Q: What does r²SCAN give for Pm2Hf2O7 pyrochlore?
A: The volume is 13.6 Å³ per atom.

Q: What does r²SCAN give for Sr11(CN2)2N6 in No. 136?
A: The volume is 19.9 Å³ per atom.

Q: What does r²SCAN give for Sr2Mg2Zn15 in No. 166?
A: The volume is 17.1 Å³ per atom.

Task: estimate the r²SCAN result for LiErGe in No. 189.
Answer: volume 19.7 Å³ per atom

Q: What does r²SCAN give for CuAl5Se8 in No. 111?
A: The volume is 23.8 Å³ per atom.

Q: What does r2SCAN+rVV10 give for C9H9Cl3 in No. 2?
A: The volume is 10.5 Å³ per atom.
In experiments on C9H9Cl3 (P-1), the volume is 11.17 Å³/atom (190 K, diffraction).

Task: estimate the r²SCAN result for Mg4NiCu2 in No. 166.
Answer: volume 16.6 Å³ per atom

Q: What does r2SCAN+rVV10 give for C3H9AlCl3P in No. 11?
A: The volume is 13.1 Å³ per atom.

Task: estimate the r²SCAN result for La3RuIn3Ge2 in No. 189.
Answer: volume 24.7 Å³ per atom

Q: What does r²SCAN give for FrCr5Se8 in C2/m?
A: The volume is 22.6 Å³ per atom.

Task: estimate the r²SCAN result for EuTl2 in No. 194.
Answer: volume 30.1 Å³ per atom
As measured, EuTl2 (P63/mmc) has a volume of 29.14 Å³/atom (diffraction).

Q: What does r²SCAN give for Ag6Zn7 in No. 166?
A: The volume is 15.4 Å³ per atom.

Task: estimate the r²SCAN result for Bi2MgPtO6 in No. 14.
Answer: volume 12.6 Å³ per atom

Task: estimate the r²SCAN result for Ti4Co7Sn6 in No. 166.
Answer: volume 16.0 Å³ per atom

Q: What does r2SCAN+rVV10 give for CsKBaCdBi2 in Pmc21?
A: The volume is 40.5 Å³ per atom.

Q: What does r²SCAN give for YMg3Ag2 in No. 194?
A: The volume is 21.5 Å³ per atom.

Q: What does r²SCAN give for Fe3Co2Rh in No. 123?
A: The volume is 12.1 Å³ per atom.

Q: What does r2SCAN+rVV10 give for ReO2Br2 in No. 139?
A: The volume is 21.0 Å³ per atom.

Q: What does r²SCAN give for Sr2Cu5Au12 in No. 166?
A: The volume is 18.2 Å³ per atom.

Task: estimate the r2SCAN+U result for NaNp2F9 in No. 62.
Answer: volume 13.9 Å³ per atom
Experiment gives NaNp2F9 (Pnma) a volume of 14.08 Å³/atom (diffraction).

Q: What does r²SCAN give for AgAuSe4 in P2/c?
A: The volume is 24.0 Å³ per atom.

Task: estimate the r²SCAN result for Cu3AmTe3 in No. 148.
Answer: volume 24.7 Å³ per atom

Q: What does r²SCAN give for HfV2H4 in No. 88?
A: The volume is 8.1 Å³ per atom.

Task: estimate the r2SCAN+rVV10 result for SrAg2ThBr8 in No. 2.
Answer: volume 32.6 Å³ per atom